Calculated properties

DFT (PBEsol) predicts that Sc$_{3}$As$_{2}$Se (P6$_{3}$/mmc) has an atomic volume of 20 Å^3/atom.

r2SCAN+D3(BJ) gives CH$_{2}$Br$_{2}$ (C2/c) an atomic volume of 18 Å^3/atom.

HSE06+BSE gives thionyl chloride (P2$_{1}$/c) (at 1 GPa) an electron–hole binding energy of the lowest direct excitonic state of 2.013 eV, a lowest optically allowed excitonic transition energy of 2.688 eV and a refractive index at λ = 589 nm from the Bethe–Salpeter equation of 2.068.

When unstrained Ni4W (I4/m) is measured, the volume is 11.67 Å³/atom (diffraction). r2SCAN meta-GGA gives D1a Ni$_{4}$W (-1.2% uniaxial strain along [110]) an atomic volume of 11 Å^3/atom.